According to hybrid DFT (HSE06), Te substituting for S (site 2 of 3) in BeZn5S3Se3 (Cm) (1 in 9) has a calculated widest gap near the Fermi level of 2.831 eV and a calculated gap between filled and empty levels of 2.831 eV. According to DD-RSH-CAM, In3Ga5N8 (Cm) has a calculated widest gap near the Fermi level of 2.219 eV and a calculated gap between filled and empty levels of 2.219 eV. At the hybrid DFT (HSE06) level, a Br dopant on a S site (site 4 of 6) in TlSbP2S6 (P21, No. 4) (1 in every 24 substituted) shows a calculated widest gap near the Fermi level of 1.830 eV and a calculated gap between filled and empty levels of 0.000 eV. Experiment gives undoped TlSbP2S6 (P21) a band gap of 2.34 eV (powder, diffuse reflectance). At the hybrid DFT (HSE06) level, the neutral Mo vacancy in MgSc2MoO6 (R3, No. 146) (periodic cell with 40 atoms) shows a calculated widest gap near the Fermi level of 1.951 eV, a calculated gap between filled and empty levels of 0.410 eV, a net spin moment of the cell of 2 μB and a largest spin moment on one atom of 0.533 μB.